Calculated properties

r2SCAN meta-GGA gives Ge1 Sr6 (space group Cmmm) a heat of formation of -0.20 eV/atom.

r2SCAN meta-GGA gives Al2 N6 W3 (space group P6$_{3}$22) a V/N of 9.7 Å³/atom.

r2SCAN+rVV10 predicts that Mo5 P3 (space group Pm) has a heat of formation of -0.44 eV/atom.

r2SCAN meta-GGA predicts that Be1 Cu1 N4 P1 Ti1 (space group I$\bar{4}$) has an elastic shear modulus of 90 GPa and an elastic modulus (E) of 235 GPa.

r2SCAN meta-GGA predicts that C2 Hf2 N1 Ta1 (space group P$\bar{3}$m1) has a K$_{0}$ of 286 GPa.

r2SCAN meta-GGA gives N5 U3 (space group Fdd2) a computed minimum direct energy gap of 0.18 eV.

r2SCAN+rVV10 gives As4 P1 Rh5 (space group P2$_{1}$/c) a V/N of 15.9 Å³/atom.

r2SCAN meta-GGA gives Ba1 N2 (space group P4$_{2}$/mnm) a V/N of 20.0 Å³/atom. As measured, Ba1 N2 (C2/c) has a volume of 18.39 Å³/atom (295 K, diffraction).

r2SCAN+rVV10 gives Al1 In1 S1 Se2 (space group Cc) a V/N of 25.3 Å³/atom.

HSE06 hybrid DFT predicts that Al2 As1 Bi1 (space group I$\bar{4}$2d) has a computed electronic band gap of 1.40 eV.

r2SCAN+rVV10 gives F1 Se2 Y1 (space group P2$_{1}$) a mass per unit volume of 4.82 g/cm^3, an E$_{hull}$ (compound itself excluded from the hull) of 45 meV atom⁻¹ and a cohesive energy per atom of 5.06 eV/atom.

PBEsol+DMFT at 600 K, paramagnetic predicts that Ca3 Co1 O6 Zn1 (space group C2/c) has a max. local √⟨m_z²⟩ (DMFT) of 1.61 Bohr magnetons, a max. long-lived local moment m$_{z}$ (DMFT, PM phase) of 1.10 Bohr magnetons and a computed energy gap of the paramagnetic state from dynamical mean-field theory of 0.3 eV.

HSE06, with r2SCAN's spin-orbit correction gives Ba1 Cu2 S2 (space group I4$_{1}$/amd) (light: 405, lifetime: 1, gap: HSE06, bands: semilocal) a computed band-gap energy (E$_{g}$) in the PV cell of 2.71 eV. As measured, Ba1 Cu2 S2 (α, Pnma) has a band gap of 2.3 eV.

r2SCAN meta-GGA gives Cu4 O3 Sr1 (space group Pbcn) a heat of formation of -1.13 eV/atom.

r2SCAN meta-GGA predicts that the (21-30) surface of wurtzite AlN (space group P63mc) has a surface energy of 2.53 J m-2.

r2SCAN+rVV10 gives SnNbSe4 (space group C2/m) a heat of formation of -0.59 eV/atom.